First-principles data

HSE gives RhCuAl [P-3m1, #164] a calculated band gap of 0.00 eV.
LDA predicts that RbLi₂AsBr₆ [R-3, #148] has a mean electron mass of 0.68 electron masses.
SOGGA11 predicts that zinc blende magnesium selenide [F-43m, #216] (+1.6% equibiaxial strain in (001), other strain components zero) (remark: doubtful: the cells may be in different spin or electronic states, so their differences needn't come from the stated change) has an energy relative to the unstrained cell of -6.711 meV/atom and a mean in-plane stress, positive in tension of 0.514 GPa.
HSE06+D3(BJ) predicts that Cu₂SbPS₈ [C2, #5] has an energy of formation of -0.12 eV per atom.
mBJ gives Ba₂GaTaO₆ [Fm-3m, #225] a calculated band gap of 5.05 eV.
In experiments on CdS0.8Te0.2 (alloy, wurtzite, P63mc), the optical gap is 2.0 eV (film, direct allowed transition, optical transmission). CAM-B3LYP gives ordered CdS₀.₈Te₀.₂ [P3m1, #156] (in the unit cell of Hg₅S₄Te) a calculated band gap of 3.19 eV.
PET-OMAD-S (machine-learned potential) gives TiIn₃N₄ [Pm, #6] an energy of formation of -0.34 eV per atom.
GGA-PBEsol gives LiAgSe [Cmme, #67] (remark: doubtful) a mean electron mass of 0.29 electron masses.
HSE gives Rb5HBr3F [Cm] a calculated band gap of 4.19 eV.
r²SCAN predicts that ordered Sc₀.₅In₀.₅N [I4₁/amd, #141] ((001) plane strained biaxially by +1.5%) has a strain normal to the (001) plane of -1.233 %.
GFN1-xTB (tight binding) gives PbGe₂Si₅ [I-42m, #121] a shear modulus (Hill average) of 33.18 GPa, a Young's modulus (Hill average) of 85.78 GPa, an elastic constant C11 of 102.9 GPa, an elastic constant C12 of 50.83 GPa, an elastic constant C13 of 53.29 GPa and an elastic constant C33 of 100.0 GPa.
SG4 gives Ba5Au2O8 [I4/mmm] a calculated band gap of 1.32 eV.
r2SCAN+rVV10 predicts that In₂AlBAs₄ [Amm2, #38] ((001) plane strained biaxially by +2.25%) has a volume of 23.3 Å³ per atom.
As measured, Mg0.5Zn0.5O (alloy, P63mc) has a band gap of 4.5 eV (film). M11 predicts that ordered Mg₀.₅Zn₀.₅O [Pmmn, #59] has a calculated smallest direct gap of 11.24 eV.
GGA-PBEsol predicts that wurtzite-derived Zn₂PN₃ ((010) plane strained biaxially by +2%) has a lowest optical phonon at the zone centre (negative if imaginary) of 126.6 cm⁻¹, a mean electronic relative permittivity of 5.538 and a long-wavelength refractive index (mean over directions) of 2.353.
vdW-DF2 gives Ba₂Mg [I4/mmm, #139] an energy of formation of -0.06 eV per atom.
r2SCAN+D3(BJ) predicts that Nb₂O₂I₃Br [P1, #1] (remark: doubtful) has a hole mass (harmonic mean over directions) of 2.663 m_e.
HSE predicts that La₂Ag₄Zn₃In [Amm2, #38] has a volume of 22.4 Å³ per atom.
HLE16 predicts that NiGeO3 [R3c] (remark: not the ground state) has a mean electron mass of 3.32 electron masses.
r²SCAN gives InGa₄P₂Sb₃ [I-4m2, #119] a density of 5.167 g/cm³, a mean distance to the nearest neighbour of 2.550 Å, a lattice constant a of 4.211 Å, a lattice constant c of 29.75 Å and a mean distance from the Sb site to its 4 nearest neighbours of 2.626 Å.
PET-OMat-S (machine-learned potential) predicts that FeIn₂Si [P6₃/mmc, #194] (remark: doubtful: it relaxed to a cell whose proportions differ from the given one's by over 8%) has an elastic constant C44 of 31.30 GPa, a Poisson's ratio (Hill average) of 0.355, a longitudinal speed of sound in a polycrystal of 4.226 km/s, a transverse speed of sound in a polycrystal of 2.004 km/s and an elastic Debye temperature of 257.8 K.
r²SCAN predicts that ZrRhPdAu [Pmmm] (+1.6% uniaxial strain along [010]) has a longest distance from Zr to its first shell of neighbours of 2.934 Å and a mean transverse strain of -0.532 %.
Measurements on unstrained LiNbO2 (P63/mmc) find a volume of 9.66 Å³/atom (diffraction). MS0 predicts that layered lithium niobite (-1% uniaxial deformation along [11-20]) has a volume of 9.4 Å³ per atom.
HSE12s predicts that YAlCO [P6₃mc, #186] has a calculated band gap of 2.20 eV.
GGA-PBEsol predicts that Ti₂RuAl [Immm, #71] has a Poisson's ratio (Hill average) of 0.298, a longitudinal speed of sound in a polycrystal of 6.418 km/s, a transverse speed of sound in a polycrystal of 3.442 km/s and an elastic Debye temperature of 464.9 K.
r²SCAN predicts that Ba2PtGa [R3m] has an energy of formation of -0.71 eV per atom.
vdW-DF gives ordered Mg₁.₅Zn₀.₅Ag [P4/mmm, #123] a volume of 19.0 Å³ per atom.
SG4 gives Ge3SeS5 [P3m1] (on the lattice of Pt3SeS5) a density of states within about 0.2 eV of the Fermi level of 0.136 states/eV per atom.
Stillinger-Weber (force field) gives CdHgZn₃S₅ [R3m, #160] an elastic constant C44 of 25.45 GPa, a Poisson's ratio (Hill average) of 0.333, a longitudinal speed of sound in a polycrystal of 4.971 km/s, a transverse speed of sound in a polycrystal of 2.490 km/s and an elastic Debye temperature of 297.9 K.
r²SCAN gives Ag2HgSnS4 [I-42m] an energy of formation of -0.32 eV per atom.
Experimentally, Ge3N4 (P31c) has a = 8.202, c = 5.941 Å (α) and a density of 5.25 g/cm³ (α). r²SCAN predicts that germanium nitride [P31c, #159] has a lattice constant a of 8.215 Å, a lattice constant c of 5.940 Å, a density of 5.242 g/cm³, a mean distance to the nearest neighbour of 1.832 Å, a shortest distance from N to its first shell of neighbours of 1.824 Å and a longest distance from N to its first shell of neighbours of 1.849 Å.
GGA-PBEsol gives BaCu₂TiS₃Se [P1, #1] (remark: doubtful) a static permittivity of 13.5.